SevenNet-0 (machine-learned potential) run on SrSO3 (space group P21/m) finished: cell volume per atom = 15 A^3/atom
PBE+D3(BJ) run on Ta2NiS5 (space group Cmcm), +1% biaxial strain in the (010) plane, other dimensions held (remark: doubtful: the k-mesh, or the interpolation on it, may be too coarse) finished: lowest optical-branch frequency at the BZ center (negative for an imaginary mode) = -181.9 cm⁻¹
DFT (r2SCAN) run on gamma-Si₃N₄ (space group Fd3̄m) (remark: without LO-TO splitting) finished: highest optical phonon frequency at Γ = 981 cm⁻¹; vs experiment: Si3N4 (P63/m): highest zone-centre phonon = 1047 cm⁻¹ (Raman)
SevenNet-0+D3(BJ) (machine-learned potential) run on Cu₂ScAlO₄ (space group C2/m) finished: B_0 = 143 GPa
MACE-MPA-0 (machine-learned potential) run on WMnCo₂P₂ (space group Pmn2₁), (100)-plane biaxial strain: +3% finished: energy relative to the unstrained structure = 15.01 meV per atom, average in-plane stress (tensile positive) = 6.516 GPa
DFT (PBE) run on V₆FeAu (space group Pm3̄) finished: cell volume per atom = 13 A^3/atom
r2SCAN+rVV10 run on HfVTi₂O₈ (space group Cmmm), +1.6% uniaxial strain parallel to [100] finished: maximum local spin moment = 0.963 Bohr magnetons
DFT (PBEsol) run on In₂GaP₃ (space group P3m1), (0001)-plane biaxial strain: +0.5% finished: lattice constant a = 4.073 Å, lattice constant c = 9.932 Å, ρ = 4.566 g/cm3, mean nearest-neighbour (NN) spacing = 2.452 Å, shortest P–neighbor distance in the first coordination shell = 2.352 Å, maximum distance from P to its first-shell neighbors = 2.548 Å
PET-OMAD-S+D3(BJ) (machine-learned potential) run on WMoS4 (space group P-6m2), +1.5% uniaxial strain along [0001], other dimensions held finished: energy relative to the unstrained structure = 1.065 meV per atom, uniaxial stress (tension positive) = 1.335 GPa
DFT (PBEsol) run on CV₂ (space group P3̄m1), (0001)-plane biaxial strain: +2.25% finished: electronic DOS in a window of about ±0.2 eV centered on the Fermi energy = 0.611 states/eV per atom, average Fermi velocity = 2.169 10⁵ m/s, energy relative to the unstrained structure = 17.82 meV per atom, average in-plane stress (tensile positive) = 11.38 GPa
DFT (PBEsol) run on rock-salt BaTe (space group Fm3̄m), +3.6% uniaxial strain parallel to [001] finished: lowest optical-branch frequency at the BZ center (negative for an imaginary mode) = 68.07 cm⁻¹, average ε_∞ = 6.180, polarization-averaged long-wavelength refractive index = 2.486; vs experiment: unstrained BaTe (Fm-3m): refractive index = 2.44 (at 589 nm); unstrained BaTe (rock-salt, Fm-3m): electronic permittivity = 5.3
PBE+D3(BJ) run on InGaS2 (space group P-6m2), +3% biaxial strain in the (0001) plane finished: lattice constant a = 3.839 Å, lattice constant c = 15.55 Å, ρ = 4.161 g/cm3, mean nearest-neighbour (NN) spacing = 2.470 Å, shortest In–neighbor distance in the first coordination shell = 2.524 Å, maximum distance from In to its first-shell neighbors = 2.794 Å
vdW-DF-cx run on ZrCo6Ge4Si2 (space group P-6m2) finished: formation enthalpy = -0.5 eV atom⁻¹
PBE+D3(BJ) run on Sc₂In₂Te₃ (space group R3̄m) finished: ρ = 5.647 g/cm3, mean nearest-neighbour (NN) spacing = 2.951 Å, lattice constant a = 4.050 Å, lattice constant c = 43.60 Å, average distance from the In site to its 12 nearest neighbors = 3.617 Å
AM05 run on Ba3N (space group P63/mcm) finished: electronic DOS in a window of about ±0.2 eV centered on the Fermi energy = 0.593 states/eV per atom
PBE+U run on Ca₂CoSn₂O₇ (space group P4̄2₁m) finished: formation enthalpy = -2.2 eV atom⁻¹
DFT (PBE) run on Sr2Pd5Cd5 (space group P-6m2) finished: electronic DOS in a window of about ±0.4 eV centered on the Fermi energy = 0.413 states/eV per atom
TPSS run on SrAl₂ZrO₆ (space group R32) finished: calculated smallest direct gap = 3.635 eV
revTPSS run on CoNi6Al (space group P4/mmm) finished: magnetic moment = 0.6 Bohr magnetons per atom
AM05 run on Be₂Zn₂STe₃ (space group Cm), (001)-plane biaxial strain: +2% finished: energy relative to the unstrained structure = 5.470 meV per atom, average in-plane stress (tensile positive) = 1.875 GPa
optB88-vdW run on Pb₄STe₃ (space group Pm) finished: calculated band gap = 0.7 eV
PBE+D3(BJ) run on SnMoSe₄ (space group P3̄m1), at a pressure of 3 GPa finished: relative volume change = -5.387 %
HSE06@PBE run on jadeite (NaAlSi2O6) (space group C2/c), +0.75% biaxial strain in the (001) plane finished: calculated band gap = 7.3 eV
MACE-MPA-0 (machine-learned potential) run on Hf₃TiO₈ (space group Amm2) finished: formation enthalpy = -3.5 eV atom⁻¹